Simulation summary

MnNiSn intermetallic in F-43m, no. 216, Ni-site Al, 1-in-8 replacement by HSE06 hybrid DFT (remark: doubtful) => DOS within ~0.4 eV of E<sub>F</sub> 0.349 states/eV per atom
Pt3Ag5 in R-3m, neutral Pt vacancy, 32-atom cell, Pt-rich by DFT (PBEsol) => formation enthalpy 1.61 eV
Ta6AlGe in Pm-3, neutral Ge-on-Ta antisite, 32-atom cell by r2SCAN+SOC => DOS within ~0.4 eV of E<sub>F</sub> 0.818 states/eV per atom
L21 MnFe<sub>2</sub>Al, Mn-site Mo, 1-in-8 replacement by SevenNet-l3i5 (machine-learned potential) (remark: not the ground state) => ΔE<sub>sub</sub> -0.22 eV
Sc<sub>2</sub>GeSe in R-3m, no. 166 by BEEF-vdW => DOS within ~0.2 eV of E<sub>F</sub> 0.221 states/eV per atom, avg. Fermi velocity v<sub>F</sub> 5.259 10⁵ m/s
Pb4SnS5 in R-3m, (11-20) surface, 8.3 Å film by HSE06 hybrid DFT => ionization potential (IP) 4.68 eV
CoNi<sub>2</sub>Zn intermetallic in I4/mmm, no. 139, Co-site Ir, 1-in-8 replacement by r2SCAN meta-GGA => lattice parameter a 3.616 Å, c-axis length 6.942 Å, average of the 12 shortest interatomic distances from the doping site 2.554 Å, relative change in volume per atom 1.202 %
zirconium titanium telluride (ZrTi<sub>3</sub>Te<sub>8</sub>) in R-3m, no. 166, 2D sheet, 3 ML by mTASK (remark: doubtful) => DOS within ~0.2 eV of E<sub>F</sub> 0.201 states/eV per atom
Co<sub>4</sub>NiAl<sub>5</sub> intermetallic in P4/mmm, no. 123, (110) surface plane, 6.0 Å thick film by HSE06 hybrid DFT => calculated band-gap energy 0.00 eV
ScCuIn intermetallic in P6<sub>3</sub>/mmc, no. 194, neutral interstitial Sc, 36-atom host supercell by r2SCAN meta-GGA => DOS within ~0.4 eV of E<sub>F</sub> 0.622 states/eV per atom
Co7Ni5 in Pmm2, neutral Co vacancy (site 2 of 5), 36-atom cell, Co-rich by r2SCAN meta-GGA => formation enthalpy 1.74 eV
Zn3Al2Se6 in R3, Bi substituting for Se (site 1 of 4), 1 in 24 by PBEsol+U => net magnetic moment of the simulation cell (spin only) 0.978 Bohr magnetons, maximum local spin moment 0.331 Bohr magnetons
1T-hafnium diselenide in P-3m1, no. 164, 2D sheet, 1 monolayer by LDA+SOC => ionization potential (IP) 5.55 eV
Pd<sub>2</sub>CuIn<sub>4</sub> intermetallic in R-3m, no. 166, (10-11) surface plane, 10.9 Å thick film by HSE06 hybrid DFT (remark: doubtful: it includes the strain energy of another functional's geometry) => specific surface energy 0.69 J/m2
Ta<sub>3</sub>Au intermetallic in P4/mmm, no. 123 by r2SCAN meta-GGA => average volume per atom 17.8 A^3/atom [experiment: Ta3Au (Pm-3n): volume 17.78 Å³/atom (diffraction)]
tin mercury sulfide (SnHgS<sub>2</sub>) in P-1, no. 2, (100) surface plane, 11.2 Å thick film by r2SCAN meta-GGA => specific surface energy 0.24 J/m2